AuCrO2 (R-3m), Zn substituting for Au, 14.3% Zn; DFT-PBE (remark: doubtful: the moment doesn't fit the electron count, so bands are partly filled on this k-mesh); calculated energy separation between the highest filled and lowest empty states 0.000 eV
ferroelectric LiTaO3 (R3c); DFT-PBEsol; calculated density 7.442 g cm⁻³; mean nearest-neighbour (NN) spacing 1.945 angstrom; a 5.144 angstrom; mean bond length at the Ta site for 6-fold coordination 1.990 angstrom; vs experiment: density 7.46 g/cm³ (trigonal (3m), single crystal), a = 5.154, c = 13.781 Å (298 K, melt Ta/Li ratio 0.95)
L21 FeCo2Ge(110) surface, 4.0 Å slab; PET-OMat-S (machine-learned potential); γ_surf 1.64 J m-2
HfSnSe4 (C2/m), sheet, 1 layer; PBE+D3(BJ); energy of cleavage 0.38 J m-2
monoclinic AlNbO4 (C2/m), (001) surface, 6.2 Å film; DFT-PBE; electron affinity χ 3.15 eV
cubic MgLuYAl(110) surface (F-43m, No. 216), 5.1 Å slab; DFT-PBE; calculated band gap 0.00 eV
L12 Ni3Pt(111) surface (Pm-3m, No. 221), 4.2 Å slab; DFT-PBE (remark: doubtful: it includes the strain energy of another functional's geometry); γ_surf 1.74 J m-2
monoclinic Li2Au5 (C2/m, No. 12); PBE+rVV10L; calculated band gap 0.00 eV
CoFe (P-6m2); DFT-PBE (remark: doubtful); atomic volume 10.2 Å3/atom; vs experiment: CoFe (Pm-3m): volume 11.66 Å³/atom (diffraction)
ScAl3N4 (Pmm2), neutral N vacancy (next to 3 Al and 1 Sc), 32-atom cell; DFT-PBE; calculated largest gap near E_F 1.448 eV; calculated energy separation between the highest filled and lowest empty states 0.000 eV
PtS2 (P-3m1), sheet, 1 layer; DFT-HSE06; calculated E_g (direct) 2.836 eV
VSnS4, two-dimensional crystal; DFT (LDA); net spin moment 0.08 μ_B/atom
Sr2Pd4As2SbP (P4mm), neutral Sr vacancy (17-fold site), 30-atom cell, from the pure elements; LAK (remark: doubtful: it includes the strain energy of another functional's geometry); formation energy E_f 3.04 eV
trigonal HfZrSe4 (P-3m1, No. 164), antimony substituting for selenium (next to 3 Hf), site fraction 1/16; DFT-PBE (remark: doubtful); total magnetic moment per cell 0.445 Bohr magnetons; maximum site-projected spin moment 0.225 Bohr magnetons
tetragonal Cd3SnTe4 (P4/mmm, No. 123); DFT-r2SCAN (remark: doubtful); mean density of states in a window of roughly ±0.4 eV centred on E_F 0.195 states/eV per atom
CaHgGeSe3 (P-6), In substituting for Ge, 1 in 6; optB88-vdW; calculated largest gap near E_F 0.591 eV; calculated energy separation between the highest filled and lowest empty states 0.000 eV
monoclinic IrPd2NiGe2(010) surface (P21/m, No. 11), 5.7 Å slab; rVV10 (remark: doubtful: it includes the strain energy of another functional's geometry); γ_surf 1.59 J m-2
rock-salt lead selenide(110) surface (Fm-3m, No. 225), 6.6 Å slab; DFT-HSE06; work function Φ 4.52 eV
tetragonal Mg2HfTiO6 (P4mm, No. 99); DFT-PBEsol; atomic volume 12.9 Å3/atom
orthorhombic In2Ga2P3As (Amm2, No. 38); DFT-PBE; mean bond length at the Ga site for 4-fold coordination 2.441 angstrom
monoclinic Sc3Al2N5(110) surface (C2/m, No. 12), 11.6 Å slab; DFT-r2SCAN (remark: doubtful: it includes the strain energy of another functional's geometry); γ_surf 2.87 J m-2
rhombohedral GeO2 (germania) (R32, No. 155); DFT-PBE; atomic volume 19.6 Å3/atom; vs experiment: GeO2 (P42/mnm): volume 9.23 Å³/atom (diffraction)
tetragonal YHoN2 (P4/mmm, No. 123); DFT-PBEsol; atomic volume 14.1 Å3/atom
Mg3P2 (P-3m1), (11-20) surface, 12.4 Å film; DFT-PBE; valence band maximum below the vacuum level 4.29 eV
monoclinic Ta3NbO10 (Pm, No. 6), nitrogen substituting for oxygen (site 8 of 10), 10% N doping; r2SCANh; calculated energy separation between the highest filled and lowest empty states 1.288 eV
hexagonal Cs (cesium) (P63/mmc, No. 194); DFT-PBE; atomic volume 117.4 Å3/atom; vs experiment: Cs (Im-3m): volume 110.45 Å³/atom (5 K, diffraction)
hexagonal WN (tungsten mononitride) (P63/mmc, No. 194), tantalum substituting for tungsten (site 2 of 2), site fraction 1/16; DFT-PBEsol (remark: doubtful); substitution energy E_sub -1.73 eV
monoclinic ScGa2PO7 (Cm, No. 8); DFT (LDA); electron band mass 0.46 m_0
orthorhombic Ti2TaMo3(010) surface (Cmmm, No. 65), 9.2 Å slab; WC (remark: doubtful: it includes the strain energy of another functional's geometry); γ_surf 2.61 J m-2
tetragonal NbSiAs(100) surface (P4/nmm, No. 129), 8.7 Å slab; MACE-MPA-0 (machine-learned potential); γ_surf 1.87 J m-2
WMoAl10 (P312), neutral W-on-Al antisite (site 5 of 5), 36-atom cell, from the pure elements; WC (remark: doubtful: it includes the strain energy of another functional's geometry); formation energy E_f 1.09 eV
orthorhombic W3MoSi8 (Pmmm, No. 47), neutral tungsten vacancy (site 1 of 2), 24-atom supercell, referenced to the pure elements; PET-OMAD-S (machine-learned potential); formation energy E_f 3.45 eV